- CaC2-type barium peroxide, -1% uniaxial strain along [100]: GAM volume 17.4 Å³ per atom; vs experiment: unstrained BaO2 (I4/mmm): volume 16.52 Å³/atom (diffraction)
- strontium ruthenium phosphide (SrRuP) (space group P4/nmm), -1.6% biaxial strain in the (001) plane: PBEsol volume 23.1 Å³ per atom
- ordered In0.6Al0.4As (space group R3m), +4.5% uniaxial strain along [0001]: r2SCAN volume 26.9 Å³ per atom
- ordered GaP0.875As0.125 (space group P3m1): PET-OMat-S (machine-learned potential) volume 21.2 Å³ per atom
- cobalt(II) selenide (space group P63/mmc): LDA volume 13.6 Å³ per atom; vs experiment: volume 15.12 Å³/atom (diffraction)
- cesium rubidium lead fluoride (CsRbPb2F6) (space group Pm): r2SCAN volume 23.6 Å³ per atom
- CuAsS (space group Pmn21): r2SCAN+rVV10 volume 17.0 Å³ per atom; vs experiment: CuAsS (Pnma): volume 19.35 Å³/atom (298 K, diffraction)
- dimanganese nitride (space group P63/mmc), +3.6% biaxial strain in the (0001) plane: r2SCAN volume 9.0 Å³ per atom
- MgY2Rh intermetallic (space group P4/mmm): HISS volume 23.8 Å³ per atom
- GaAlN2 (space group P4/mmm), at 12 GPa: r2SCAN volume 8.5 Å³ per atom
- Rb2YScSe4 (space group P2/m), +1.2% uniaxial strain along [001]: PBEsol volume 28.3 Å³ per atom
- magnesium indium oxide (MgIn3O) (space group Pm-3m): HSE06 volume 22.5 Å³ per atom
- D022 NbPd3 (space group I4/mmm): PBEsol volume 15.0 Å³ per atom; vs experiment: volume 15.01 Å³/atom (diffraction)
- Zr3Ru3Ir3AlIn2 (space group Imm2): MACE-MPA-0 (machine-learned potential) volume 16.7 Å³ per atom
- ordered InP0.5Sb0.5 (space group R3m): r2SCAN+rVV10 volume 29.9 Å³ per atom
- lithium hexafluorostannate (space group P-31m): PBEsol volume 10.8 Å³ per atom